Zn2MnTa2O8 (C2/c): calculated and measured properties

Volume: calculated: r2SCAN+U 11.53 Å³/atom; r2SCAN+rVV10 11.37 Å³/atom; DFT-r2SCAN 11.47 Å³/atom; PBE+U 12.01 Å³/atom; DFT-HSE06 11.6 Å³/atom | measured: 11.48 Å³/atom (diffraction)